When L12 TiPd3 is calculated with DFT (r2SCAN), the elastic constant C44 is 118.1 GPa, the Poisson's ratio (Hill average) is 0.299, the longitudinal speed of sound in a polycrystal is 5.602 km/s, the transverse speed of sound in a polycrystal is 3.002 km/s and the elastic Debye temperature is 406.4 K.
When TaTiAl2 (space group No. 139) is calculated with PET-OMat-S (machine-learned potential), the elastic constant C44 is 125.0 GPa and the Poisson's ratio (Hill average) is 0.278.
We ran DFT (r2SCAN) on fluorite-type PtIn2 and found that its elastic constant C44 is 33.16 GPa.
We ran vdW-DF-cx on Sn2SSe (space group No. 166) and found that its elastic constant C44 is 49.45 GPa, its Poisson's ratio (Hill average) is 0.259, its longitudinal speed of sound in a polycrystal is 4.159 km/s, its transverse speed of sound in a polycrystal is 2.373 km/s and its elastic Debye temperature is 264.7 K.
We ran rigid-ion Morse (force field) on CaZnTi2O6 (space group P4/mmm) and found that its elastic constant C44 is 111.2 GPa, its Poisson's ratio (Hill average) is 0.255, its longitudinal speed of sound in a polycrystal is 8.352 km/s, its transverse speed of sound in a polycrystal is 4.788 km/s and its elastic Debye temperature is 706.2 K.
We ran PET-MAD-S 1.6 (machine-learned potential) on Pb4CI4 (space group No. 139) and found that its elastic constant C44 is 7.14 GPa, its Poisson's ratio (Hill average) is 0.377, its longitudinal speed of sound in a polycrystal is 2.428 km/s, its transverse speed of sound in a polycrystal is 1.079 km/s and its elastic Debye temperature is 114.2 K.
When Ca2CoAg (space group No. 123) is calculated with MACE-MPA-0 (machine-learned potential), the elastic constant C44 is 24.61 GPa, the Poisson's ratio (Hill average) is 0.279, the longitudinal speed of sound in a polycrystal is 3.818 km/s, the transverse speed of sound in a polycrystal is 2.114 km/s and the elastic Debye temperature is 246.8 K.
When GaAl3S6 (space group No. 146) is calculated with PET-OMat-S (machine-learned potential), the elastic constant C44 is 36.00 GPa, the Poisson's ratio (Hill average) is 0.294, the longitudinal speed of sound in a polycrystal is 6.875 km/s, the transverse speed of sound in a polycrystal is 3.715 km/s and the elastic Debye temperature is 472.5 K.
We ran vdW-DF-cx on TaIr3 (space group No. 221) (lattice fixed to that of FeIr3) and found that its elastic constant C44 is 374.0 GPa, its Poisson's ratio (Hill average) is 0.262, its longitudinal speed of sound in a polycrystal is 6.264 km/s, its transverse speed of sound in a polycrystal is 3.560 km/s and its elastic Debye temperature is 494.0 K.
When ScNbPb4 (space group No. 97) is calculated with PET-OMat-S (machine-learned potential), the elastic constant C44 is 23.62 GPa.
When In2Ga3AlP6 (space group P3m1) is calculated with GFN1-xTB (tight binding), the elastic constant C44 is 27.97 GPa, the Poisson's ratio (Hill average) is 0.295, the Vickers hardness (empirical estimate) is 5.124 GPa, the longitudinal speed of sound in a polycrystal is 5.497 km/s, the transverse speed of sound in a polycrystal is 2.965 km/s and the elastic Debye temperature is 344.7 K.
When InGa2N3 (space group No. 186) is calculated with GFN1-xTB (tight binding), the elastic constant C44 is 34.43 GPa, the Poisson's ratio (Hill average) is 0.299, the Vickers hardness (empirical estimate) is 6.362 GPa, the longitudinal speed of sound in a polycrystal is 5.056 km/s, the transverse speed of sound in a polycrystal is 2.709 km/s and the elastic Debye temperature is 371.2 K.
We ran MACE-MPA-0 (machine-learned potential) on CuGaSeTe (space group No. 123) and found that its elastic constant C44 is 22.14 GPa, its Poisson's ratio (Hill average) is 0.292, its longitudinal speed of sound in a polycrystal is 3.702 km/s, its transverse speed of sound in a polycrystal is 2.006 km/s and its elastic Debye temperature is 241.0 K.
We ran DFT-LDA on fcc gold and found that its elastic constant C44 is 37.49 GPa. When it is measured, the C44 is 42.4 GPa (cubic, 298 K).
When PdAl (space group No. 221) (lattice fixed to that of PdIn) is calculated with DFT (PBE), the elastic constant C44 is 20.86 GPa, the Poisson's ratio (Hill average) is 0.304, the longitudinal speed of sound in a polycrystal is 3.158 km/s, the transverse speed of sound in a polycrystal is 1.675 km/s and the elastic Debye temperature is 211.8 K.
When NbAs (space group I41md) is calculated with DFT (r2SCAN), the elastic constant C44 is 89.88 GPa, the Poisson's ratio (Hill average) is 0.267, the longitudinal speed of sound in a polycrystal is 6.135 km/s, the transverse speed of sound in a polycrystal is 3.457 km/s and the elastic Debye temperature is 440.3 K. In the lab, it shows a Debye temperature of 450 K (Weyl semimetal phase, single crystal, calorimetric, thermal relaxation calorimetry).
We ran SevenNet-l3i5 (machine-learned potential) on CuZnO2 (space group No. 156) and found that its elastic constant C44 is 16.14 GPa, its Poisson's ratio (Hill average) is 0.435, its longitudinal speed of sound in a polycrystal is 4.835 km/s, its transverse speed of sound in a polycrystal is 1.642 km/s and its elastic Debye temperature is 242.4 K.
When Eu3STe2 (space group No. 164) is calculated with DFT (r2SCAN), the elastic constant C44 is 39.73 GPa, the largest spin moment on one atom is 6.873 μB, the Poisson's ratio (Hill average) is 0.210, the longitudinal speed of sound in a polycrystal is 3.488 km/s, the transverse speed of sound in a polycrystal is 2.112 km/s and the elastic Debye temperature is 219.7 K.
When Ti6VC2N5 (space group No. 160) is calculated with PET-OMat-S (machine-learned potential), the elastic constant C44 is 178.4 GPa, the Poisson's ratio (Hill average) is 0.242, the longitudinal speed of sound in a polycrystal is 9.550 km/s, the transverse speed of sound in a polycrystal is 5.568 km/s and the elastic Debye temperature is 863.5 K.
We ran MACE-MPA-0 (machine-learned potential) on NbSiC2 (space group No. 186) and found that its elastic constant C44 is 53.93 GPa.
When MoPtSi (space group No. 216) is calculated with DFT (PBEsol), the elastic constant C44 is 12.11 GPa, the Poisson's ratio (Hill average) is 0.477, the longitudinal speed of sound in a polycrystal is 4.590 km/s, the transverse speed of sound in a polycrystal is 0.971 km/s and the elastic Debye temperature is 128.4 K.
We ran SevenNet-0 (machine-learned potential) on Sc2InYN4 (space group No. 123) and found that its elastic constant C44 is 94.61 GPa.
We ran SevenNet-l3i5 (machine-learned potential) on TiMo2B6 (space group No. 166) and found that its elastic constant C44 is 66.42 GPa, its Poisson's ratio (Hill average) is 0.362, its longitudinal speed of sound in a polycrystal is 7.933 km/s, its transverse speed of sound in a polycrystal is 3.694 km/s and its elastic Debye temperature is 601.6 K.
When InGaS2 (space group P-3m1) is calculated with PET-OMAD-S+D3(BJ) (machine-learned potential), the elastic constant C44 is 12.24 GPa and the Poisson's ratio (Hill average) is 0.278.